Simulation summary

compound  space group  case  functional  remark  conduction-band effective mass [m_0]  expt.
SrGeH$_6$  #225  -  PBEsol+D3(BJ)-ATM  -  0.36  -
CaIn2SiO6  Cc  -3.6% biaxial strain in the (001) plane  EV93  -  0.38  -
bismuth bromide  #148  -  HSE06+D3  -  0.71  -
Ag$_3$Zn$_2$F$_7$  #139  -  GGA-PBEsol  -  0.39  -
InCuS$_2$  #166  -  revTPSS  -  0.22  InCuS2 (I-42d): electron mass = 0.16 m_e
C$_{20}$H$_{10}$N$_2$  #2  -  rVV10  -  3.03  -
Sr3AlO4F  I4/mcm  -  GGA-PBEsol  -  0.39  -
CH$_3$Cl  #14  pressure: 2 GPa  HSE06+D3(BJ)  -  1.59  -
sulfur  #154  -  rev-vdW-DF2  doubtful: it relaxed to a cell whose proportions differ from the given one's by over 8%  0.59  -
gurimite (barium orthovanadate)  -  -  r²SCAN  -  2.17  -
CAl4Cl6O  R3m  -  r²SCAN  -  1.66  -
SrInAlS$_4$  #125  lattice fixed to that of SrGaAlS$_4$  HSE  -  0.31  -
BaPbTi$_2$O$_6$  #25  -  r²SCAN  doubtful  0.76  -
A-type yttrium oxide  #164  uniaxial strain ε = -2.4% along [1-100]  r²SCAN  -  0.80  -
Na$_2$AgTlF$_6$  #146  -2% (11-20) biaxial strain  HSE  -  0.60  -
LaNa$_2$BiS$_4$  #2  uniaxial strain ε = -1% along [001]  r²SCAN  -  0.93  -